Task: estimate the DFT (PBE) result for ordered PbZr₀.₅Ti₀.₅O₃ (Amm2).
Answer: volume 14.1 Å³/atom

Task: estimate the HSE06 hybrid DFT result for copper silver sulfide (Cmcm) (-2.4% biaxial strain in the (010) plane) (remark: doubtful: the step to a band edge, which was taken from another method's bands, may not hold here).
Answer: theoretical smallest direct gap 0.815 eV
Measurements on unstrained AgCuS (room-temperature orthorhombic (beta), Cmc21) find a band gap of 0.9 eV (optical diffuse reflectance).

Q: What does DFT (PBE) give for Zr₂PtNiSi₄ (Pm) (on the lattice of Ti2PtNiSi4)?
A: The density of states within about 0.2 eV of the Fermi level is 0.288 states/eV per atom.

Task: estimate the HSE06@PBE result for potassium acid fluoride (I4/mcm) (+1.5% uniaxial strain along [100], other dimensions held).
Answer: theoretical band gap 9.78 eV

Q: What does r2SCAN meta-GGA give for CuAu-type NaBi?
A: The volume is 28.4 Å³/atom.

Q: What does DFT (PBEsol) give for ZnTe (P63mc)?
A: The volume is 28.0 Å³/atom.
In the lab, ZnTe (F-43m) shows a volume of 28.22 Å³/atom (diffraction).

Task: estimate the r2SCAN meta-GGA result for K₄CdAs₂ (R3̄m).
Answer: lowest optical phonon at the zone centre (negative if imaginary) 36.55 cm⁻¹

Task: estimate the DFT (PBEsol) result for aluminum orthotantalate (I4̄m2) (remark: doubtful).
Answer: mean electron effective mass 0.55 m_e

Task: estimate the PBE0@PBE result for a 2D sheet of ordered SnS₀.₅Se₀.₅ (on the lattice of Ge2SSe).
Answer: theoretical band gap 2.16 eV

Task: estimate the SevenNet-0 (machine-learned potential) result for TaWCo₆ (P4/mmm) (-2.4% biaxial strain in the (001) plane).
Answer: volume 11.7 Å³/atom

Task: estimate the optB88-vdW result for InGaSeTe (P4mm) (remark: doubtful: it includes the strain energy of another functional's geometry).
Answer: formation energy -0.06 eV/atom

Task: estimate the PET-OMAD-S (machine-learned potential) result for CdHg3S3Te (P3m1) (remark: without LO-TO splitting).
Answer: highest zone-center phonon frequency 281 cm-1

Q: What does PBEsol+U give for Cd₂TiGeO₆ (R3)?
A: The theoretical band gap is 2.11 eV.

Task: estimate the MACE-MPA-0 (machine-learned potential) result for SnPb3Ge4 (Pmm2).
Answer: bulk modulus 33 GPa

Task: estimate the PBE+D3(BJ) result for TiAsCl (P3m1) (-1% biaxial strain in the (0001) plane).
Answer: lattice constant a 3.422 Å, lattice constant c 5.941 Å, density 4.362 g/cm³, mean distance to the nearest neighbour 2.494 Å, shortest distance from As to its first shell of neighbours 2.472 Å and longest distance from As to its first shell of neighbours 2.472 Å

Q: What does DFT-LDA give for SbFeNAs (R3m) (remark: doubtful)?
A: The density of states within about 0.2 eV of the Fermi level is 0.566 states/eV per atom and the mean Fermi velocity is 5.876 10⁵ m/s.

Task: estimate the rigid-ion Morse (force field) result for ordered Sn₀.₂₅Ge₀.₂₅Si₀.₅O₂ (Pm) (-0.75% biaxial strain in the (100) plane).
Answer: volume 9.4 Å³/atom

Q: What does DFT (PBE) give for manganous sulfide (P6₃/mmc)?
A: The net magnetic moment is 0.00 μB/atom.

Task: estimate the PBE+U result for K₆TiCr₂F₁₈ (P321).
Answer: net magnetic moment 0.15 μB/atom

Q: What does r2SCAN meta-GGA give for CuPt-ordered Ga₀.₅Al₀.₅As (+1.5% uniaxial strain along [0001])?
A: The volume is 23.0 Å³/atom.

Task: estimate the HSE06@PBE result for LaLuAl₂O₆ (P3̄m1) (+2.25% biaxial strain in the (11-20) plane, other dimensions held).
Answer: theoretical smallest direct gap 5.196 eV

Q: What does DFT-LDA give for a 2D sheet of GST-124 (remark: doubtful)?
A: The ionization energy is 4.70 eV.

Task: estimate the PET-MAD-S 1.6 (machine-learned potential) result for carborundum (P6₃/mmc).
Answer: formation energy 0.54 eV/atom
Experiment gives SiC (cubic, beta, F-43m) a formation enthalpy of -0.338 eV/atom (298.15 K).

Task: estimate the MACE-MPA-0 (machine-learned potential) result for CrNbN₂ (P3m1).
Answer: formation energy -0.63 eV/atom